Task: estimate the r2SCAN result for Ru3RhCo2Al6 (space group Cmmm) (under biaxial strain of -0.8% in the (001) plane).
Answer: volume 12.5 Å³/atom

Q: What does MACE-MPA-0 (machine-learned potential) give for MgSn3O4 (space group P4mm) (pressurized to 3 GPa)?
A: The volume is 17.5 Å³/atom.

Task: estimate the PET-OMAD-S (machine-learned potential) result for B11 TiCu (pressurized to 4 GPa).
Answer: volume 13.4 Å³/atom
Measurements on TiCu (P4/nmm) at ambient pressure find a volume of 14.22 Å³/atom (diffraction).

Q: What does PET-MAD-S 1.6 (machine-learned potential) give for Ga5InN6 (space group P3m1) (under biaxial strain of -0.5% in the (0001) plane)?
A: The volume is 12.0 Å³/atom.

Q: What does PET-OMat-S (machine-learned potential) give for Ti2TaVGe2Si6 (space group C2) (-3% uniaxial strain along [010])?
A: The volume is 14.1 Å³/atom.

Q: What does rSCAN give for Te (space group Pm-3m) (under biaxial strain of -2% in the (001) plane)?
A: The volume is 31.6 Å³/atom.
As measured, unstrained Te (P3121) has a volume of 33.94 Å³/atom (diffraction).

Q: What does MACE-MPA-0 (machine-learned potential) give for In2AlGaAs4 (space group P3m1) (pressurized to 1.5 GPa)?
A: The volume is 26.0 Å³/atom.

Task: estimate the PBE+D4 result for InSb.
Answer: volume 35.3 Å³/atom
Experiment gives it a volume of 33.85 Å³/atom (diffraction).

Task: estimate the PBE result for B2 RhAl (pressurized to 7.5 GPa).
Answer: volume 13.0 Å³/atom

Task: estimate the rev-vdW-DF2 result for SbB3N4 (space group P-6m2).
Answer: volume 11.4 Å³/atom

Q: What does PBEsol give for GeAs2S2Te2 (space group Imm2)?
A: The volume is 23.8 Å³/atom.

Q: What does r2SCAN give for WTi2VS8 (space group Cmm2) (under biaxial strain of +3.6% in the (001) plane)?
A: The volume is 19.7 Å³/atom.

Q: What does PET-OMat-S (machine-learned potential) give for Ag6InSn (space group P4/mmm) (under biaxial strain of -1.5% in the (001) plane)?
A: The volume is 19.1 Å³/atom.

Task: estimate the PBE result for Ce2Al2GeSi (space group Imm2) (+2% [001] uniaxial strain).
Answer: volume 22.1 Å³/atom

Q: What does PBE give for ZrTiO4 (space group I41/amd) (under biaxial strain of +1.5% in the (100) plane)?
A: The volume is 12.8 Å³/atom.

Task: estimate the MACE-MPA-0+D3(BJ) (machine-learned potential) result for BaO6BrCl (space group Cc) (under biaxial strain of +2.4% in the (010) plane).
Answer: volume 18.1 Å³/atom

Q: What does PBE give for LuGaO3 (space group P63/mmc)?
A: The volume is 12.4 Å³/atom.

Q: What does r2SCAN give for In2GeSiO7 (space group Cm) (under biaxial strain of +3% in the (001) plane)?
A: The volume is 12.8 Å³/atom.

Q: What does SevenNet-l3i5 (machine-learned potential) give for PbSiC2 (space group R3m)?
A: The volume is 14.1 Å³/atom.

Q: What does PET-OMAD-S (machine-learned potential) give for TiAl2 (space group Cmmm)?
A: The volume is 15.6 Å³/atom.
Measurements on it find a volume of 16.09 Å³/atom (diffraction).

Q: What does PBE+D3(BJ) give for AuPAsBr (space group R3m)?
A: The volume is 24.1 Å³/atom.

Task: estimate the rSCAN result for ZnSe.
Answer: volume 22.7 Å³/atom
Measurements on it find a volume of 22.55 Å³/atom (diffraction).

Q: What does PET-MAD-S 1.6 (machine-learned potential) give for WRu3O8 (space group Pmmm) (under biaxial strain of -0.5% in the (001) plane)?
A: The volume is 10.6 Å³/atom.

Task: estimate the PBE+D3(BJ) result for YMoSe3 (space group P3m1) (-1.5% [11-20] uniaxial strain).
Answer: volume 25.6 Å³/atom

Task: estimate the PET-MAD-S 1.6 (machine-learned potential) result for CuSn4 (space group Ccce) (remark: doubtful: it relaxed to a cell whose proportions differ from the given one's by over 8%).
Answer: volume 24.9 Å³/atom

Q: What does PBEsol give for chalcopyrite AgInSe2 (pressurized to 1.5 GPa)?
A: The volume is 26.5 Å³/atom.
Measurements on AgInSe2 (I-42d) at ambient pressure find a volume of 27.00 Å³/atom (diffraction).

Q: What does vdW-DF-cx give for HfTa2C2Si (space group P-3m1) (pressurized to 5 GPa)?
A: The volume is 13.1 Å³/atom.

Q: What does rigid-ion Morse (force field) give for GeSiO4 (space group Cmmm) (-2% [100] uniaxial strain)?
A: The volume is 8.8 Å³/atom.

Q: What does PET-MAD-S 1.6+D3(BJ) (machine-learned potential) give for Hf4SSe6Te (space group Pm) (under biaxial strain of +2.4% in the (001) plane)?
A: The volume is 26.4 Å³/atom.

Task: estimate the LDA result for AlBN2 (space group C2/m) (pressurized to 1.5 GPa).
Answer: volume 9.7 Å³/atom

Task: estimate the PET-OMat-S (machine-learned potential) result for CdZnO2 (space group Pmc21).
Answer: volume 14.6 Å³/atom

Task: estimate the PBE result for CaCoCl5 (space group C2/c).
Answer: volume 22.6 Å³/atom